rock-salt PbSe in Fm3̄m / r2SCAN / cell volume per atom 29 Å3/atom [experiment: volume = 28.45 Å³/atom (120 K, diffraction)]
FeO in I4̄m2, at 3 GPa / LDA (remark: doubtful) / cell volume per atom 10 Å3/atom [experiment: FeO (R-3m) at ambient pressure: volume = 10.04 Å³/atom (12 K, diffraction)]
NiSi₂W in P4/mmm / PBEsol / cell volume per atom 13 Å3/atom
BiSbSc₆ in P6̄m2 / PBE / cell volume per atom 23 Å3/atom
GeO₆Si₂ in C2, uniaxial strain ε = +1.2% along [001] / PBEsol / cell volume per atom 13 Å3/atom
Al₈CoLu₂ in P4/mmm / PBEsol / cell volume per atom 17 Å3/atom
AlLiO₂ in P3m1 / PBE / cell volume per atom 10 Å3/atom [experiment: AlLiO2 (P41212): volume = 10.52 Å³/atom (diffraction)]
BNi₃ in Pnma / r2SCAN / cell volume per atom 9 Å3/atom [experiment: volume = 9.48 Å³/atom (293 K, diffraction)]